Computed values

As2 C1 Mn6 in No. 162, under 10 GPa pressure by DFT-r2SCAN => net spin moment 0.63 μB/atom
Cr3 Cs1 K2 Te6 in No. 12, AFM stacking of FM (100) layers by SCAN0 => net spin moment 0.00 μB/atom
Co2 Fe1 Ga2 Hf1 Ir2 in No. 115 by DFT-PBEsol => net spin moment 0.49 μB/atom
Cu3 Ni4 in No. 139 by DFT-PBEsol => net spin moment 0.22 μB/atom
Al3 Co2 Pt1 in No. 156 by TPSS => net spin moment 0.57 μB/atom
Co2 Ni1 Ru1 in No. 8, under 4 GPa pressure by DFT-PBEsol => net spin moment 0.67 μB/atom
S8 Ti1 V1 Zr2 in No. 164, under 1 GPa pressure by r2SCANh => net spin moment 0.08 μB/atom
Cl7 K1 Mn2 in No. 65 by r2SCAN+rVV10 (remark: not the ground state) => net spin moment 0.80 μB/atom
PtMn in P4/mmm, +1.5% uniaxial strain along [100] by DFT-HSE06 => net spin moment 0.00 μB/atom
SrCoGaO6 in P-31m by v2-sregTM (remark: doubtful: the cells may be in different spin or electronic states, so their differences needn't come from the stated change) => net spin moment 0.25 μB/atom
Ba1 Eu1 Ir1 Zn6 in No. 156 by LDA+U => net spin moment 0.79 μB/atom
Fe1 La1 Se3 in No. 62, AFM stacking of FM (010) layers by DFT-r2SCAN => net spin moment 0.00 μB/atom
CoMnVS4 in Cm, spins parallel by DFT-PBEsol => net spin moment 0.16 μB/atom
Au2 Co1 In1 Sn1 in No. 156, AFM stacking of FM (10$\bar{1}$1) layers by DFT-PBEsol => net spin moment 0.00 μB/atom
Ir1 Mn1 Mo1 Ta1 in No. 216 by r2SCAN+SOC (remark: doubtful) => net spin moment 0.77 μB/atom
Co2 Mn1 Sn1 in No. 225, under uniaxial strain of +1% in the [110] direction by DFT-HSE06 => net spin moment 1.53 μB/atom [expt.: unstrained Co2 Mn1 Sn1 (Fm-3m): saturation moment per atom = 1.235 μB (powder, 5 K, SQUID)]